CsPt2Se3 (R-3m) by PBE → calculated smallest direct gap 1.025 eV
hexagonal LaCl3 by PBEsol → calculated band gap 3.88 eV [measured: band gap = 7.0 eV]
WSiC2 (No. 156), P3m1 configuration, 38% heteroatomic pairs by r2SCAN → density of states within about 0.4 eV of the Fermi level 0.354 states/eV per atom, energy relative to the P63mc order -71.75 meV/atom
SrFeCrF7 (No. 15) by r2SCAN → largest spin moment on one atom 3.700 μB
Cu3TeS3Cl (R3m), +1.6% biaxial strain in the (0001) plane by SevenNet-0 (machine-learned potential) (remark: without LO-TO splitting) → top optical phonon 305 cm⁻¹ [measured: unstrained Cu3TeS3Cl (R3m): highest zone-centre phonon = 359 cm⁻¹ (powder, Raman)]
Mn6IrPt (No. 187) by r2SCAN → volume 11.5 Å³ per atom
BaAgAs (No. 194), +0.75% [0001] uniaxial strain by PBE → mean transverse strain -0.125 %
Ag3As (P63cm), +3% biaxial strain in the (0001) plane by PBEsol → density of states within about 0.4 eV of the Fermi level 0.229 states/eV per atom, energy relative to the unstrained cell 12.20 meV/atom, mean in-plane stress, positive in tension 3.644 GPa
stannite Cu2CdSnS4 (I-42m), -1.2% biaxial strain in the (001) plane by SevenNet-l3i5 (machine-learned potential) → volume 21.6 Å³ per atom
InGaSeTe (No. 127) by PBE → density 5.607 g/cm³, mean distance to the nearest neighbour 2.701 Å, lattice constant a 8.367 Å, lattice constant c 6.617 Å
Ni4GeSi3 (No. 146) by RPBE → volume 12.3 Å³ per atom
A15 Mo3Ga (Pm-3n), -1.2% biaxial strain in the (110) plane by PBEsol → density 10.15 g/cm³, mean distance to the nearest neighbour 2.513 Å, shortest distance from Ga to its first shell of neighbours 2.721 Å, longest distance from Ga to its first shell of neighbours 2.765 Å, strain normal to the (110) plane 1.006 %
BaPbTi2O6 (No. 6) by PBE → mean electron mass 0.82 electron masses
BaCaTi2O6 (No. 123) by PBEsol+U → calculated band gap 2.09 eV
Cu2AsF (P-4m2) by revPBE → lowest optical phonon at the zone centre (negative if imaginary) 24.54 cm⁻¹
CdMnGeO4 (Imma), +2.4% biaxial strain in the (001) plane by PBEsol → volume 12.2 Å³ per atom
InNbO4 (No. 65), +3.6% isotropic strain within the (010) plane by HSE06@PBE → calculated band gap 3.82 eV
Sr2ZrSnO6 (No. 83), +1% isotropic strain within the (110) plane by PBEsol → lattice constant c 4.199 Å, density 5.812 g/cm³, mean distance to the nearest neighbour 2.181 Å, shortest distance from Sn to its first shell of neighbours 2.041 Å, longest distance from Sn to its first shell of neighbours 2.099 Å, strain normal to the (110) plane -0.560 %
GeSn2N4 (No. 11), +1% [001] uniaxial strain by PBEsol → lattice constant a 8.507 Å, lattice constant b 3.304 Å, lattice constant c 8.692 Å, density 5.715 g/cm³, mean distance to the nearest neighbour 1.923 Å, shortest distance from N to its first shell of neighbours 1.832 Å
HfZrTiS6 (No. 146) by PBE+D3(BJ) → mean electron mass 0.58 electron masses
CrGeO3 (R-3) by LDA (remark: doubtful: it includes the strain energy of another functional's geometry) → energy of formation -1.76 eV per atom
CdZnSSe (No. 156) by Stillinger-Weber (force field) → volume 23.8 Å³ per atom
Ta2NbSi6 (No. 21) by PBE → calculated band gap 0.00 eV
Ca5Cl2Br8 (P4/n) by r²SCAN+rVV10 → calculated smallest direct gap 4.918 eV